Simulation summary

Compound & Space group & Theory & Result & experiment \\
\hline
diamond (C) & - & r2SCAN meta-GGA & shear modulus (VRH average) 547.9 GPa; E_Hill 1173 GPa; elastic stiffness constant C11 1113 GPa; elastic stiffness constant C12 127.1 GPa; elastic stiffness constant C44 588.0 GPa & shear modulus = 532.6 GPa (diamond, single crystal, GHz-ultrasonic interferometry), Young's modulus = 1000 GPa (diamond, 298 K), C11 = 1040 GPa (diamond, single crystal, 298 K), C12 = 125.2 GPa (cubic, 298 K), C44 = 577.4 GPa (cubic, 298 K) \\
Sc3BTl & Pm-3m & MACE-MPA-0 (machine-learned potential) & shear modulus (VRH average) 42.52 GPa; E_Hill 103.5 GPa; elastic stiffness constant C11 135.3 GPa; elastic stiffness constant C12 24.01 GPa; elastic stiffness constant C44 35.47 GPa; Hill-averaged Poisson ratio 0.218 & - \\
TaN & P63/mmc & PET-OMat-S (machine-learned potential) & shear modulus (VRH average) 208.3 GPa; E_Hill 518.3 GPa; elastic stiffness constant C11 595.2 GPa; elastic stiffness constant C12 203.7 GPa; elastic stiffness constant C13 190.9 GPa; elastic stiffness constant C33 677.1 GPa & TaN (hexagonal): Young's modulus = 590 GPa \\
B2 YAu & Pm-3m & PET-OMAD-S (machine-learned potential) & shear modulus (VRH average) 34.43 GPa; E_Hill 91.50 GPa; elastic stiffness constant C11 129.0 GPa; elastic stiffness constant C12 69.13 GPa; elastic stiffness constant C44 37.79 GPa; Hill-averaged Poisson ratio 0.329 & - \\
fcc Ir & Fm-3m & GFN1-xTB (tight binding) & shear modulus (VRH average) 108.6 GPa; E_Hill 278.3 GPa; elastic stiffness constant C11 350.4 GPa; elastic stiffness constant C12 142.9 GPa; elastic stiffness constant C44 111.9 GPa & shear modulus = 210 GPa (fcc, 298 K, annealed), Young's modulus = 524 GPa (annealed), C11 = 580 GPa (fcc, 298 K), C12 = 242 GPa (single crystal, 300 K), C44 = 268.82 GPa (single crystal, 298 K) \\
Ta5AlSiC3 & R3m & SevenNet-l3i5 (machine-learned potential) & shear modulus (VRH average) 81.74 GPa; E_Hill 215.4 GPa; elastic stiffness constant C11 285.9 GPa; elastic stiffness constant C12 131.4 GPa; elastic stiffness constant C13 162.1 GPa; elastic stiffness constant C33 295.8 GPa & - \\
KScHf2O6 & Amm2 & MACE-MPA-0+D3(BJ) (machine-learned potential) & shear modulus (VRH average) 68.41 GPa; E_Hill 176.6 GPa; Hill-averaged Poisson ratio 0.291; longitudinal sound speed in the polycrystalline material 5.991 km/s; transverse elastic wave velocity in the polycrystal 3.255 km/s; Debye characteristic temperature from elastic data 450.6 K & - \\
InGaAlAs3 & P3m1 & GFN1-xTB (tight binding) & shear modulus (VRH average) 17.56 GPa; E_Hill 48.02 GPa; elastic stiffness constant C11 92.30 GPa; elastic stiffness constant C12 45.73 GPa; elastic stiffness constant C13 42.61 GPa; elastic stiffness constant C33 96.83 GPa & - \\
CoPtPdNi & Pm & PET-OMat-S (machine-learned potential) & shear modulus (VRH average) 85.18 GPa; E_Hill 218.3 GPa & - \\
Mo4Se4TeS3 & Cm & PET-OMAD-S+D3(BJ) (machine-learned potential) & shear modulus (VRH average) 44.82 GPa; E_Hill 111.3 GPa; Hill-averaged Poisson ratio 0.242 & - \\
HfSiO4 & Cmmm & DFT (PBE) & shear modulus (VRH average) 127.8 GPa; E_Hill 325.7 GPa & HfSiO4 (I41/amd): Young's modulus = 297 GPa (powder, nanoindentation) \\
CaAl2ZrO6 & P4/mmm & MACE-MPA-0+D3(BJ) (machine-learned potential) & shear modulus (VRH average) 137.5 GPa; E_Hill 335.7 GPa; elastic stiffness constant C11 372.1 GPa; elastic stiffness constant C12 118.2 GPa; elastic stiffness constant C13 109.8 GPa; elastic stiffness constant C33 383.2 GPa & - \\
Ni3Ag3Bi2 & Pm & PET-OMat-S (machine-learned potential) & shear modulus (VRH average) 16.63 GPa; E_Hill 46.21 GPa & - \\
ScSbSe2Te & R3m & MACE-MPA-0+D3(BJ) (machine-learned potential) & shear modulus (VRH average) 19.93 GPa; E_Hill 49.85 GPa; elastic stiffness constant C11 70.60 GPa; elastic stiffness constant C12 19.94 GPa; elastic stiffness constant C13 16.72 GPa; elastic stiffness constant C33 54.51 GPa & - \\
Ba3HfTi2O9 & Cmm2 & SevenNet-0+D3(BJ) (machine-learned potential) & shear modulus (VRH average) 87.00 GPa; E_Hill 215.4 GPa & - \\
InN & F-43m & r2SCAN meta-GGA & shear modulus (VRH average) 54.70 GPa; E_Hill 145.1 GPa; elastic stiffness constant C11 177.2 GPa; elastic stiffness constant C12 120.2 GPa; elastic stiffness constant C44 84.41 GPa & - \\